Calculated properties

## dhcp lanthanum in #194
rVV10 results
polycrystalline shear modulus G: 15.9 GPa
polycrystalline Young's modulus E: 40.2 GPa
isotropic Poisson ratio ν: 0.261
C11: 50.6 GPa
C12: 20.3 GPa
C13: 13.5 GPa
expt.: shear modulus 14.3 GPa (α, dhcp), Young's modulus 37.9 GPa, Poisson's ratio 0.28 (polycrystal, 295 K)

## strontium nitrate in #205
revPBE+D3 results
static relative permittivity: 6.7
expt.: static permittivity 5.33 (292 K, at 200 kHz)

## sodium chlorate in #198
DFT-LDA results
K0: 38 GPa
expt.: bulk modulus 25.58 GPa (cubic, 298 K, adiabatic, from single-crystal constants, ultrasonic pulse)

## CdI2-type titanium dichloride
PBE0 results
computed electronic band gap: 3.46 eV

## zircon-type gadolinium vanadate
r²SCAN+rVV10 results
remark: in its own antiferromagnetic order
total magnetic moment per atom: 0.00 μB/atom

## Fe3Al2Si4 in Cmcm
optB86b-vdW results
unit-cell parameter a: 3.641 Å
b-axis lattice constant: 12.181 Å
c-axis length: 10.048 Å
expt.: a = 3.669, b = 12.385, c = 10.147 Å (293 K, diffraction, on the paper's own axes)

## NaInTe2 in #140
DFT (PBEsol) results
average volume per atom: 30.2 Å³ per atom
expt.: volume 31.53 Å³/atom (diffraction)

## Pb3(B3O7)(NO3) in #62
r²SCAN+rVV10, corrected for spin-orbit coupling results
formation enthalpy: -1.72 eV atom⁻¹

## B19 TiPd
PBE+D3 results
Ti spin magnetic moment ms: 0.00 μB

## L21 Ru2TiSi
revTPSS results
unit-cell parameter a: 5.944 Å
expt.: a = 5.96 Å (L2_1, powder, XRD Rietveld refinement)

## zinc-blende cadmium selenide in #216
r2SCAN meta-GGA results
polycrystalline shear modulus G: 15.3 GPa
polycrystalline Young's modulus E: 41.7 GPa
isotropic Poisson ratio ν: 0.365
C11: 62.9 GPa
C12: 45.7 GPa
C13: 45.7 GPa
expt.: CdSe (F-43m): Young's modulus 53 GPa (film, on GaSb (211)B substrate, nanoindentation); CdSe (P63mc): shear modulus 15.29 GPa (polycrystal, 295 K, from pulse-echo speeds of sound), Poisson's ratio 0.37

## B11 TiAg in #129
BEEF-vdW results
unit-cell parameter a: 2.929 Å
c-axis length: 8.319 Å
expt.: a = 2.903 Å

## modified-fluorite ruthenium(IV) oxide
rVV10 results
C33: 446 GPa
C44: 154 GPa
C66: 154 GPa
expt.: C44 144 GPa (cubic Pa-3, Brillouin scattering)

## inverse spinel magnesium ferrite in #74
revPBE+D3 results
remark: D3 may have made this false
unit-cell parameter a: 5.881 Å
b-axis lattice constant: 5.963 Å
c-axis length: 8.306 Å

## molybdenum tribromide in #59
rev-vdW-DF2 results
unit-cell parameter a: 6.021 Å
b-axis lattice constant: 11.408 Å
c-axis length: 6.600 Å
expt.: a = 6.077, b = 11.442, c = 6.605 Å (X-ray diffraction, on the paper's own axes)

## RhSb3 in Im-3
DFT (PBEsol) results
C33: 194 GPa
C44: 48.8 GPa
C66: 48.8 GPa

## orthorhombic yttrium orthoferrite in #62, r2SCAN+rVV10 optimized structure
HSE06 hybrid DFT results
remark: on the structure from r²SCAN+rVV10
high-frequency dielectric constant ε∞: 4.96

## potassium chloride
RPBE results
remark: of the electrons alone, at long wavelengths
refractive index (RI): 1.47
birefringence: 0.000
expt.: refractive index 1.49 (at 1064 nm)

## C15 HoIr2
DFT (PBE) results
formation enthalpy: -0.81 eV atom⁻¹

## CuAs2O4 in P42/mbc
r²SCAN+D3 results
total magnetic moment per atom: 0.14 μB/atom
expt.: net moment 0.15 μB/atom (at 1.85 K, by SQUID magnetometry, on randomly oriented crystals)

## hexagonal holmium manganite in #185
PBE+U results
C33: 286 GPa
C44: 86.8 GPa
C66: 40.5 GPa

## LiCu3TiS4 in P-43m, on the r2SCAN structure
r²SCAN0 results
computed smallest direct band-gap energy Eg,dir: 3.90 eV

## tetragonal diiron boride in #140
MACE-MPA-0 (a learned potential that was trained on PBE), at its own relaxed structure and not DFT's results
formation enthalpy: -0.30 eV atom⁻¹
expt.: formation enthalpy -17 kcal/mol (298 K)

## aluminium iodide in #14
revTPSS results
remark: it relaxed far from the starting structure
computed smallest direct band-gap energy Eg,dir: 3.71 eV